Calculated properties

* orthorhombic NiSrO2 (Cmcm), no spin: DFT-PBEsol lattice constant a 3.665 Å, lattice constant b 16.09 Å, lattice constant c 3.706 Å, density 5.419 g/cm³, mean distance to the nearest neighbour 2.012 Å [measured: NiSrO2 (Cmcm): a = 3.581, b = 16.362, c = 3.915 Å (diffraction, on the paper's own axes)]
* orthorhombic Te2MoO9 (Cmmm): PET-OMat-S (machine-learned potential) volume 15.0 Å³/atom
* trigonal GeBi2Sb2S7 (P3m1): DFT (LDA) hole mass (harmonic mean over directions) 0.401 m_e
* trigonal Ni2PBr (P3m1), on the lattice of Ni2PCl: revTPSS magnetic moment 0.19 μB/atom
* Al5GaWO12 (P1): SevenNet-l3i5 (machine-learned potential) bulk modulus 197 GPa
* HfZrMoN3 (P3m1), -2.4% biaxial strain in the (0001) plane: DFT (LDA) strain normal to the (0001) plane 1.794 %
* rhombohedral GeSi5C5Sn (R3), +1% biaxial strain in the (0001) plane: HSE06@PBE calculated band gap 2.30 eV
* tetragonal Zr3NbO8 (P-4m2), at 1.5 GPa: DFT-PBEsol (remark: doubtful) density of states within about 0.4 eV of the Fermi level 0.254 states/eV per atom
* HfZrO4 (Pc), +1% uniaxial strain along [001], other dimensions held: DFT-PBE (remark: doubtful: differences from other cells or methods may come from unequal k-meshes, smearings or other settings) electron effective mass 1.82 m_e
* Pb2ZrTiO6 (P4mm), -2% uniaxial strain along [001]: DFT-PBE lowest optical phonon at the zone centre (negative if imaginary) 42.39 cm⁻¹, mean electronic relative permittivity 6.288, long-wavelength refractive index (mean over directions) 2.507, birefringence (extraordinary less ordinary index) -0.086 [measured: PbZr0.5Ti0.5O3 (alloy, P4mm): refractive index 2.54 (film, ellipsometry at 633 nm); PbZr0.5Ti0.5O3 (perovskite, P4mm): electronic permittivity 5.64 (film, spectroscopic ellipsometry)]
* trigonal GaInCu2O4 (P-3m1), +1.2% uniaxial strain along [1-100]: MACE-MPA-0 (machine-learned potential) volume 13.0 Å³/atom
* Zn2STe (R3m), +0.75% uniaxial strain along [0001]: MACE-MPA-0 (machine-learned potential) lowest optical phonon at the zone centre (negative if imaginary) 51.99 cm⁻¹
* orthorhombic GaIn2Sb3 (Imm2), +2.4% uniaxial strain along [100]: AM05 (remark: doubtful: the gap is so narrow that the bands may be crossed or inverted) calculated band gap 0.04 eV
* tetragonal PtCu (P4/mmm): DFT-PBE (remark: doubtful) density of states within about 0.2 eV of the Fermi level 0.895 states/eV per atom
* BiSbS3 (Immm): MS2 (remark: doubtful: it includes the strain energy of another functional's geometry) formation energy 0.02 eV/atom
* Ga2AsSb (R3m), +1.5% uniaxial strain along [0001]: DFT-r2SCAN mean transverse strain -0.271 %
* trigonal AlAg2Co (P3m1), +0.75% uniaxial strain along [11-20]: DFT-PBEsol (remark: doubtful) largest spin moment on one atom 1.123 μB
* monoclinic In5NP3As (Cc), Cc order with 47% unlike pairs: PET-OMat-S (machine-learned potential) shear modulus (Hill average) 31.06 GPa, Young's modulus (Hill average) 79.70 GPa, highest zone-centre vibration of the computed cell 464.7 cm⁻¹, energy relative to the Cm order -0.057 meV/atom
* trigonal FeCd2ClBr5 (P3m1): r2SCAN+rVV10 magnetic moment 0.44 μB/atom
* orthorhombic W2ZrHfP4 (Pmm2), -0.75% biaxial strain in the (010) plane: DFT-r2SCAN lattice constant a 3.248 Å, lattice constant b 3.423 Å, lattice constant c 11.52 Å, density 9.869 g/cm³, mean distance to the nearest neighbour 2.497 Å, shortest distance from W to its first shell of neighbours 2.433 Å
* hexagonal TaZrN2 (P-6m2): PW91 density of states within about 0.2 eV of the Fermi level 0.374 states/eV per atom, mean Fermi velocity 4.399 10⁵ m/s
* hexagonal TaFeS4 (P-6m2): DFT-r2SCAN magnetic moment 0.27 μB/atom
* CuSe3 (P4/mmm): PET-OMAD-S (machine-learned potential) shear modulus (Hill average) 12.24 GPa, Young's modulus (Hill average) 32.83 GPa, elastic constant C11 148.1 GPa, elastic constant C12 52.77 GPa, elastic constant C13 0.36 GPa, elastic constant C33 26.76 GPa
* hexagonal AlN (P-6m2): DFT (LDA) elastic constant C33 50.22 GPa, elastic constant C44 44.63 GPa, Poisson's ratio (Hill average) 0.321 [measured: AlN (P63mc): Poisson's ratio 0.24 (ceramic)]